Computed values

According to PBE, ζ-Zn<sub>13</sub>Fe has a d<sub>min</sub>(Zn–first shell) of 2.554 Å and a longest Zn bond length in the first coordination shell of 3.209 Å.
According to PBE, Nb<sub>2</sub>CN (P3m1) has a ρλ perpendicular to the c-axis of 14.45 10⁻¹⁶ Ω m² and a ρλ product along [001] of 5.109 10⁻¹⁶ Ω m².
According to PBE, GaCuRbN<sub>2</sub> (P-4m2) has a total magnetic moment per atom of 0.17 Bohr magnetons per atom.
According to GFN1-xTB (tight binding), CuPt-ordered AlInP<sub>2</sub> (+0.75% [11-20] uniaxial strain) has a total energy per atom referenced to zero strain of 0.326 meV atom⁻¹ and a uniaxial stress (tension positive) of 0.588 GPa.
At the r2SCAN level, Al<sub>2</sub>In<sub>4</sub>P<sub>3</sub>Sb<sub>3</sub> (Cm) shows a d<sub>min</sub>(P–first shell) of 2.478 Å and a longest P bond length in the first coordination shell of 2.611 Å.
According to PBE, SnInAu<sub>2</sub>Ni (P3m1) (at a pressure of 3 GPa) has a DOS within ~0.2 eV of E<sub>F</sub> of 0.405 states/eV per atom.
Measurements on CdF2 (Fm-3m) at ambient pressure find a density of 6.33 g/cm³ (298 K). Measurements on CdF2 (cubic, Fm-3m) at ambient pressure find a = 5.388 Å. According to r2SCAN, fluorite CdF2 (Fm-3m) (at 4.5 GPa) has a lattice parameter a of 5.339 Å, a mass per unit volume of 6.564 g/cm³, a nearest-neighbor distance averaged over all atoms of 2.312 Å, a d<sub>min</sub>(Cd–first shell) of 2.312 Å, a longest Cd bond length in the first coordination shell of 2.312 Å and a relative volume change of -3.541 %.
At the r2SCAN level, Ag<sub>4</sub>Pt (Im-3m) shows a formation energy from the elements of 0.40 eV/atom.
Experiment gives ZrGeO4 (I41/a) a volume of 10.41 Å³/atom (diffraction). According to MACE-MPA-0+D3(BJ) (machine-learned potential), ZrGeO<sub>4</sub> (I-4m2) has a volume per atom of 12.8 Å³ per atom.
According to r2SCAN, NbW (Cmmm) (remark: without LO-TO splitting) has an ω<sub>max</sub>(Γ) of 231 cm-1.
According to TPSS, a 2D sheet of MoSe<sub>2</sub> has a VBM depth below vacuum of 5.37 eV.
At the PBEsol level, Si<sub>3</sub>Ge<sub>2</sub>Sn (Imm2) shows a longest Si bond length in the first coordination shell of 2.557 Å.